Within r²SCAN+U, K2Mn2V9O17 (P21/m) is found to have a calculated bandgap energy of 0.34 eV.
Cd3AsI3 (Cm, no. 8) was studied in r2SCAN, where its calculated bandgap energy equals 1.23 eV.
Within r2SCAN, Ba2Mg3PtZn4 (Pmm2, no. 25) is found to have a calculated bandgap energy of 0.00 eV.
CaCo5 (P6/mmm, no. 191) was studied in PBE, where its calculated bandgap energy equals 0.00 eV.
When SrIrO3 (Pnma) is measured, the band gap is 0 eV (a metal, no gap). Within r2SCAN, SrIrO3 (R-3c, no. 167) is found to have a calculated bandgap energy of 0.00 eV.
In the lab, Li2O (Fm-3m) shows a band gap of 8.0 eV. Within PBE, Li2O (P63mc) is found to have a calculated bandgap energy of 4.97 eV.
Within r²SCAN+U, Sr3MnTiO7 (I4mm, no. 107) is found to have a calculated bandgap energy of 0.92 eV.
Within GW (G0W0@r²SCAN), KLa(O2)2 (I-42d, no. 122) (start: r²SCAN) is found to have a calculated bandgap energy of 6.50 eV.
Measurements on Cu2S (chalcocite, orthorhombic) find a band gap of 1.2 eV (direct). Within HSE06, Cu2S (P4_32_12, no. 96) is found to have a calculated bandgap energy of 1.74 eV.
Within PBE, Sr3SnN (Pm-3m, no. 221) is found to have a calculated bandgap energy of 0.00 eV.
Within r2SCAN, NaZr2Zn6 (P6/mmm, no. 191) is found to have a calculated bandgap energy of 0.00 eV.
KTaTeO6 (P-4m2, no. 115) (spin polarization neglected) was studied in r²SCANh, where its calculated bandgap energy equals 2.87 eV.
Within HSE06, Li2PtO2 (Immm, no. 71) is found to have a calculated bandgap energy of 3.55 eV.
RbPO3 (P2_1/c, no. 14) was studied in HSE06, where its calculated bandgap energy equals 7.15 eV.
Within HSE06, HfSeS (P-3m1, no. 164) is found to have a calculated bandgap energy of 1.43 eV.
Within HSE06, NiMo2O6 (P2_12_12, no. 18) is found to have a calculated bandgap energy of 1.85 eV.